Calculated properties

Compound & Space group & System & experimental value & Functional & Remark & Result \\
\hline
Mg3Zn3S4Se2 & P3m1 & - & - & DFT-HSE06 & - & computed widest DOS gap near the Fermi level EF 3.111 eV; computed energy separation between the highest filled and lowest empty states 3.111 eV \\
Cs2SeF4Cl2 & I4/m, tetragonal & S on the Cl site (S_Cl), 1 of 8 replaced & - & DFT (LDA) & - & computed widest DOS gap near the Fermi level EF 2.301 eV; computed energy separation between the highest filled and lowest empty states 0.326 eV \\
Ba2GaNbO6 & P4/mmm, tetragonal & neutral Nb-on-Ga antisite defect (Nb_Ga), supercell size: 40 atoms & - & DFT-HSE06 & - & computed widest DOS gap near the Fermi level EF 2.363 eV; computed energy separation between the highest filled and lowest empty states 0.000 eV \\
HgZn2S3 & P21 & Ag substituting for Hg, 1 in 4 & - & DFT-r2SCAN & - & computed widest DOS gap near the Fermi level EF 1.265 eV; computed energy separation between the highest filled and lowest empty states 0.000 eV \\
TlNbOF4 & C2, monoclinic & Zr on the Nb site (Zr_Nb), 1 of 4 replaced & - & DFT-PBEsol & - & computed widest DOS gap near the Fermi level EF 3.223 eV; computed energy separation between the highest filled and lowest empty states 0.000 eV \\
Ga7P3As4 & Imm2 & neutral As vacancy (site 4 of 4), 28-atom cell & - & DFT-HSE06 & - & computed widest DOS gap near the Fermi level EF 0.511 eV; computed energy separation between the highest filled and lowest empty states 0.000 eV \\
In4Al3P2As5 & P1, triclinic & Si on the As site (Si_As) (site 2 of 5), 1 of 10 replaced & - & DFT-r2SCAN & - & computed widest DOS gap near the Fermi level EF 1.032 eV; computed energy separation between the highest filled and lowest empty states 0.000 eV \\
SiO2 & P1, triclinic & - & SiO2 (amorphous, fused silica): band gap 9.0 eV (298 K) & r²SCANh & - & computed widest DOS gap near the Fermi level EF 7.299 eV; computed energy separation between the highest filled and lowest empty states 7.299 eV \\
Y4Zn2Ge2AsN7 & P1, triclinic & middle dopant–dopant configuration & - & GW (G₀W₀@r²SCAN) & doubtful: the cells may differ in a second way, such as a distortion that only some of them made, so their differences needn't come from the stated change & computed widest DOS gap near the Fermi level EF 1.891 eV; computed energy separation between the highest filled and lowest empty states 1.891 eV \\
beta-ZnP2 & - & Ga on the P site (Ga_P) (site 3 of 4), 1 of 16 replaced & undoped ZnP2 (beta, monoclinic, P21/c): band gap 1.6 eV (exciton optical spectroscopy) & DFT-HSE06 & - & computed widest DOS gap near the Fermi level EF 0.887 eV; computed energy separation between the highest filled and lowest empty states 0.887 eV \\
GaAl3B2P6 & C2 & As substituting for P (next to 2 Al and 2 B), 1 in 18 & - & DFT-HSE06 & - & computed widest DOS gap near the Fermi level EF 1.569 eV; computed energy separation between the highest filled and lowest empty states 1.569 eV \\
ZnN4H8Cl2 & C2/m, monoclinic & Se on the Cl site (Se_Cl), 1 of 6 replaced & - & RS-DDH & - & computed widest DOS gap near the Fermi level EF 3.287 eV; computed energy separation between the highest filled and lowest empty states 2.965 eV; net μ_spin per cell 1 μ_B; maximum atom-resolved spin moment 0.610 μ_B \\
ordered AgBr0.75I0.25 & I-42m, tetragonal & neutral Ag vacancy defect (Vac_Ag), supercell size: 32 atoms & undoped AgBr0.75I0.25 (alloy, Fm-3m): band gap 2.45 eV (4.2 K, analysis of the indirect optical absorption edge) & DFT-PBEsol & - & computed widest DOS gap near the Fermi level EF 1.178 eV; computed energy separation between the highest filled and lowest empty states 0.000 eV \\
SrTaF7 & P2_1/m, monoclinic & Cl on the F site (Cl_F) (site 3 of 5), 1 of 28 replaced & - & BEEF-vdW & - & computed widest DOS gap near the Fermi level EF 4.503 eV; computed energy separation between the highest filled and lowest empty states 4.503 eV \\
ordered Cd0.5Zn0.5S & I-4m2, tetragonal & Se on the S site (Se_S) (next to 2 Cd and 2 Zn), 1 of 16 replaced & - & DFT-PBEsol & - & computed widest DOS gap near the Fermi level EF 1.229 eV; computed energy separation between the highest filled and lowest empty states 1.229 eV \\
CaMgSc4O8 & R3m & neutral O vacancy (next to 1 Ca, 1 Mg and 2 Sc), 28-atom cell & - & DFT-PBEsol & - & computed widest DOS gap near the Fermi level EF 2.632 eV; computed energy separation between the highest filled and lowest empty states 0.748 eV \\
KCu3Se2 & C2/m, monoclinic & neutral Se vacancy defect (Vac_Se) (4-fold site), supercell size: 36 atoms & - & DFT-HSE06 & - & computed widest DOS gap near the Fermi level EF 1.544 eV; computed energy separation between the highest filled and lowest empty states 1.544 eV \\
ZnSiPAs & I2_12_12_1, orthorhombic & Bi on the P site (Bi_P), 1 of 8 replaced & - & HSE12 & - & computed widest DOS gap near the Fermi level EF 1.851 eV; computed energy separation between the highest filled and lowest empty states 1.851 eV \\
ordered As2S1.5Te1.5 & - & two-dimensional structure & - & HSE06@PBE & - & computed widest DOS gap near the Fermi level EF 1.252 eV; computed energy separation between the highest filled and lowest empty states 1.252 eV \\
RbLiMoO4 & Cc, monoclinic & Na on the Li site (Na_Li), 1 of 4 replaced & - & DFT-PBEsol & - & computed widest DOS gap near the Fermi level EF 4.609 eV; computed energy separation between the highest filled and lowest empty states 4.609 eV \\
YAB (YAl3B4O12) & R32, rhombohedral & Ga on the B site (Ga_B) (site 1 of 2), 1 of 8 replaced & undoped YAl3B4O12 (R32): optical gap 7.29 eV (vacuum-ultraviolet transmission cutoff) & mBJ & - & computed widest DOS gap near the Fermi level EF 6.226 eV; computed energy separation between the highest filled and lowest empty states 6.226 eV \\
Ba2Ag5BiS6 & C2/m, monoclinic & Se on the S site (Se_S) (next to 1 Ag, 3 Ba and 2 Bi), 1 of 18 replaced & - & PBEsol+D3(BJ) & - & computed widest DOS gap near the Fermi level EF 1.173 eV; computed energy separation between the highest filled and lowest empty states 1.173 eV \\
InTe & - & neutral Te vacancy in a sheet, 36-atom cell & - & DFT-HSE06 & - & computed widest DOS gap near the Fermi level EF 1.013 eV; computed energy separation between the highest filled and lowest empty states 1.013 eV \\
Sc4InAlN6 & P2/m & - & - & DD-r²SCANH & - & computed widest DOS gap near the Fermi level EF 2.033 eV; computed energy separation between the highest filled and lowest empty states 2.033 eV \\
HfSnO4 & Pmmm, orthorhombic & Cl on the O site (Cl_O) (next to 1 Hf and 2 Sn), with 12.5% chlorine & - & DFT (LDA) & - & computed widest DOS gap near the Fermi level EF 0.555 eV; computed energy separation between the highest filled and lowest empty states 0.000 eV \\
Na2NiFeF7 weberite & - & - & ordered moment 4.93 μB (for Fe, 4.2 K, neutron powder diffraction) & HSEsol & not the ground state & computed widest DOS gap near the Fermi level EF 3.365 eV; computed energy separation between the highest filled and lowest empty states 3.365 eV; maximum atom-resolved spin moment 4.264 μ_B \\
CsH & P-6m2, hexagonal & - & CsH (Fm-3m): band gap 4.4 eV (at zero pressure) & DFT-HSE06 & - & computed widest DOS gap near the Fermi level EF 3.540 eV; computed energy separation between the highest filled and lowest empty states 3.540 eV \\
rhombohedral BiFeO3 & - & - & ordered moment 3.7 μB (perovskite, for Fe, neutron diffraction) & DFT-HSE06 & - & computed widest DOS gap near the Fermi level EF 3.514 eV; computed energy separation between the highest filled and lowest empty states 3.514 eV; maximum atom-resolved spin moment 4.065 μ_B \\
CdHg5S6 & P1, triclinic & neutral Hg vacancy defect (Vac_Hg) (site 3 of 3), supercell size: 24 atoms & - & N12-SX & - & computed widest DOS gap near the Fermi level EF 1.692 eV; computed energy separation between the highest filled and lowest empty states 0.411 eV; net μ_spin per cell 0.000 μ_B; maximum atom-resolved spin moment 0.002 μ_B \\
Na2Mn3Cl8 & R-3m, rhombohedral & Br on the Cl site (Br_Cl) (3-fold site), 1 of 16 replaced & - & DFT (LDA) & - & computed widest DOS gap near the Fermi level EF 1.415 eV; computed energy separation between the highest filled and lowest empty states 1.415 eV \\
γ-GaSe & R3m, rhombohedral & - & band gap 2.0 eV & DFT (LDA) & - & computed widest DOS gap near the Fermi level EF 0.735 eV; computed energy separation between the highest filled and lowest empty states 0.735 eV \\
wurtz-stannite MgCu2SiS4 & - & Ag on the Cu site (Ag_Cu), with 12.5% silver & undoped MgCu2SiS4 (orthorhombic, Pmn21): band gap 3.2 eV & sX-LDA & - & computed widest DOS gap near the Fermi level EF 2.920 eV; computed energy separation between the highest filled and lowest empty states 2.920 eV \\